Co₄Rh₅Be₃ in P4/mmm was studied in r2SCAN, where its volume equals 11.4 Å³ per atom.
ZnAuF₃ in Pca2₁ was studied in r2SCAN+rVV10, where its volume equals 13.0 Å³ per atom.
Within r2SCAN, CuSiO in P222₁ is found to have a volume of 13.0 Å³ per atom.
Sc₂MnCo₃ in P6₃/mmc was studied in r2SCAN+rVV10, where its volume equals 14.2 Å³ per atom.
Within r2SCAN, CaTiC in P3̄ is found to have a volume of 19.3 Å³ per atom.
BiNbSbSe₆ in P1 was studied in r2SCAN+rVV10, where its volume equals 26.7 Å³ per atom.
Within r2SCAN, BeMoO4 in I-4 is found to have a volume of 19.1 Å³ per atom.
In experiments on P2O5 (Pnma), the volume is 11.50 Å³/atom (233 K, diffraction). phosphorus(V) oxide (P₂O₅) in C2 was studied in r2SCAN, where its volume equals 12.4 Å³ per atom.
Within r2SCAN+rVV10, YBiIn₂O₆ in Pbcm is found to have a volume of 13.8 Å³ per atom.
Within r2SCAN+U, CuZnNiO₃ in Cmcm is found to have a volume of 9.5 Å³ per atom.
Mg₃RuO₅ in Pmma was studied in r2SCAN, where its volume equals 10.6 Å³ per atom.
Os₃Te in P6₃/mmc was studied in r2SCAN, where its volume equals 15.6 Å³ per atom.
Within r2SCAN, K₂Nd₂OTe₂ in I4/mmm is found to have a volume of 31.0 Å³ per atom.
Fe₂Nb₄O₁₃ in C2/m was studied in r2SCAN+U+rVV10, where its volume equals 13.2 Å³ per atom.
MgZrWN4 in Pnma (no spin) was studied in r2SCAN, where its volume equals 13.3 Å³ per atom.
Within r2SCAN, YMo₂N₃ in P6̄2m is found to have a volume of 14.8 Å³ per atom.
Within r2SCAN, Mg₂Ni₂H in Cmce is found to have a volume of 11.5 Å³ per atom.
FeGe₂As in R3m was studied in r2SCAN, where its volume equals 22.4 Å³ per atom.
NbMnC in P4/nmm was studied in r2SCAN, where its volume equals 12.4 Å³ per atom.
Cd₄BeO₅ in Cmc2₁ was studied in r2SCAN, where its volume equals 12.6 Å³ per atom.
Within r2SCAN, V2NiCu in Pm is found to have a volume of 12.1 Å³ per atom.
ScNb₃C₃ in P4₂/mnm was studied in r2SCAN, where its volume equals 13.2 Å³ per atom.
VSbO₄Se in P2 was studied in r2SCAN+U+rVV10, where its volume equals 14.5 Å³ per atom.
SnGeO in Cmcm was studied in r2SCAN+rVV10, where its volume equals 18.8 Å³ per atom.